Computed values

Compound	Space group	System	Method	Result	expt.
WZr3N4	No. 221	-	r2SCAN	cell volume per atom 11.5 Å^3/atom	-
NaNCO	No. 160	+0.75% biaxial strain parallel to (0001)	r2SCAN	CBM effective mass 0.63 m0	-
cubic BaF2	Fm-3m	at 7.5 GPa	LAK	calculated minimum direct band gap 7.541 eV	BaF2 (fluorite, Fm-3m) at ambient pressure: smallest direct gap 11.0 eV (single crystal, Γ15-Γ1 interband transition, above exciton peak, reflection spectra)
InP	-	[110] axis strained uniaxially by -1.2%	TPSS	cell volume per atom 26.2 Å^3/atom	unstrained InP (F-43m): volume 25.41 Å³/atom (diffraction)
Al2TaB6	No. 166	-	SCAN	mean density of states in a window of roughly ±0.4 eV centred on EF 0.140 states/eV per atom	-
CdCu	No. 123	lattice fixed to that of PdCd	r2SCAN	calculated VBM–CBM gap 0.00 eV	-
GaAl2NP2	P3m1	-2.25% biaxial strain in the (0001) plane	PBE0	calculated VBM–CBM gap 1.47 eV	-
InGaN2	No. 156	-	PBEsol	Debye temperature from elastic constants 460.5 K	-